Calculated properties

formula, space group, system, measured, functional, remark, result
LaZn3In intermetallic, No. 107, -, -, RPBE, −0.66 eV on another face, N adsorption energy (RPBE) -0.15 eV
yttrium molybdenum oxide Y2MoO5, No. 62, -, -, r²SCAN+U, the magnetic order is undecided, highest magnetic moment on any atom 1.19 μB; saturation magnetisation μ_0M_s 0.26 T; ferromagnetic stabilization energy relative to the lowest competing magnetic order -1 meV per magnetic atom
calcium tin molybdenum oxide Ca7SnMo8O32, No. 82, -, -, r²SCANh, -, magnetic moment per atom 0.00 μB per atom
La2AgP2O, No. 12, -, -, hybrid DFT (HSE06), -, theoretical band gap 0.57 eV
Ge2SeS, P21/m, -, -, r²SCAN+D4, -, bulk elastic modulus 27 GPa
Zr4O5N2, No. 108, -, -, r²SCAN+rVV10, -, separation between the STH level and the top of the valence band 0.65 eV; self-trapping energy for holes 0.225 eV
Th2Pd2Bi intermetallic, No. 127, -, -, DFT (r2SCAN), -, formation energy from the elements -0.85 eV/atom
titanium niobium aluminum boride Ti2NbAlB8, No. 191, (0001) surface plane, -, DFT (r2SCAN), -, surface formation energy 1.45 J/m2
ruthenium iridium oxide Ru7IrO16, No. 71, (100) surface plane, -, DFT (r2SCAN), -, surface formation energy 1.35 J/m2
cadmium rhodium oxide CdRh2O4, No. 227, -, -, r²SCAN+rVV10, -, elongation ratio of the Wulff shape 1; flatness of the equilibrium crystal shape 1; area-weighted mean surface energy from the Wulff construction 1.962 J/m2; formation energy ΔE_f for a 5 nm crystallite -0.898 eV/atom; Wadell sphericity of the Wulff polyhedron 0.97
magnesium molybdenum oxide MgMo2O4, No. 227, (111) surface plane, -, r²SCAN+U, -, surface formation energy 1.84 J/m2
iron cobalt silicide Fe3Co4Si, No. 123, -, -, DFT (r2SCAN), -, shear elastic modulus 120 GPa; modulus of elasticity 303 GPa
zincblende magnesium telluride, -, -, -, "an optimally tuned hybrid (PBE-based, with a spin-orbit correction)", -, theoretical E_g^dir − E_g (optimally tuned hybrid) 0.00 eV
Heusler Co2MnSi, -, -, "saturation moment per atom 1.268 μB (L2_1 full Heusler, 4 K, neutron diffraction)", DFT (r2SCAN), -, magnetic moment per atom 1.25 μB per atom
ilmenite-type zinc tin trioxide, No. 148, -, -, "the study of doping limits (r²SCAN, against HSE06's band edges)", -, "Fermi-level limit for hole doping, measured upward from the top of the valence band 2.04 eV; n-type dopability limit below the conduction-band minimum (CBM) -0.63 eV"
(100)-oriented dineodymium trisulfide surface, No. 62, -, -, "HSE06, as a correction to r²SCAN+rVV10", 4f levels left out, HSE06-calculated ionization energy (IE) 6.54 eV; E_vac − E_C (HSE06) 5.15 eV
palladium sulfide Pd3S4, No. 166, -, -, vdW-DF-cx, -, crystallographic density D_x 6.29 g/cm3; decomposition energy ΔE_d (compound minus competing phases) 129 meV per atom; density of states at the Fermi energy 0.36 per eV per atom
Sc4SeS2, Cmcm, (001) surface, -, r²SCAN+rVV10, -, surface formation energy 1.05 J/m2
barium zirconium ruthenium oxide Ba16Zr7RuO32, No. 123, -, -, r²SCAN0, -, formation energy from the elements -3.29 eV/atom
Sr2Pd3Sb2As, No. 71, -, -, DFT (r2SCAN), -, atomic volume 23.7 Å3/atom
strontium tin oxide Sr9Sn3O2, No. 123, -, -, r²SCAN+rVV10, -, atomic volume 29.8 Å3/atom
lead vanadium sulfide Pb15VS48, No. 1, -, -, r²SCAN+rVV10, -, crystallographic density D_x 4.71 g/cm3; decomposition energy ΔE_d (compound minus competing phases) 105 meV per atom; atomization energy per atom 3.37 eV/atom
Ga2Ti7O6, C2/m, (20-1) surface, -, DFT (r2SCAN), "on the O side of (20−1), with the saddle 0.24 eV below the gas", DFT-r2SCAN reaction barrier for H2 dissociation starting from the free molecule and clean surface 0 eV
silver beryllium tin sulfide Ag2BeSnS4, No. 82, -, -, hybrid DFT (HSE06), -, theoretical band gap 2.14 eV
C6O3N6, No. 14, -, -, r²SCAN+rVV10, -, formation energy from the elements 0.33 eV/atom
Pd12PbBi3 intermetallic, No. 25, -, -, DFT (r2SCAN), -, crystallographic density D_x 12.78 g/cm3; decomposition energy ΔE_d (compound minus competing phases) 12 meV per atom; atomization energy per atom 3.93 eV/atom; density of states at the Fermi energy 0.45 per eV per atom
V7Al45 intermetallic, No. 12, -, -, DFT (r2SCAN), -, magnetic moment per atom 0.00 μB per atom
tantalum vanadium oxide Ta9VO25, No. 82, pair: Ta V, -, a learned potential, -, "lowest two-atom swap energy from a machine-learned potential (MLIP-relaxed cells, no DFT relaxation) 1.41 eV; E(lowest other ordering) − E(crystal) from an ML potential (ML-relaxed cells without DFT relaxation, smallest cells only unless clearly negative in another) 39 meV per atom"
sodium orthophosphate, No. 31, -, Na3PO4 (P-421c): cohesive energy 3550.7 kJ/mol (298 K), DFT (r2SCAN), -, crystallographic density D_x 2.53 g/cm3; decomposition energy ΔE_d (compound minus competing phases) 14 meV per atom; atomization energy per atom 4.60 eV/atom
Ag3Ge5P6, I-43m, interstitial Cl, -, "the study of a defect (r²SCAN, against HSE06's band edges)", -, "defect formation energy for a midgap Fermi level, minimized over the allowed atomic chemical potentials 2.15 eV; energy to form the interstitial from its elemental reservoir at a mid-gap Fermi level 0.61 eV"
LaFeTeO6, No. 149, V_Te (q = 0), -, r²SCAN+U, -, change in total cell magnetization due to one vacancy 0.00 μB
magnesium vanadium oxide Mg5VO6, No. 12, start: r²SCAN, -, spin-polarised G0W0 from r²SCAN (with PBEsol+U's spin-orbit coupling added), -, "r2SCAN+G0W0 band gap with SOC 3.86 eV; CBM spin splitting (G0W0+SOC, r²SCAN starting point) 0.00 eV; position of the lowest empty d state relative to the CBM from r²SCAN-based G₀W₀ with spin-orbit coupling 1.45 eV"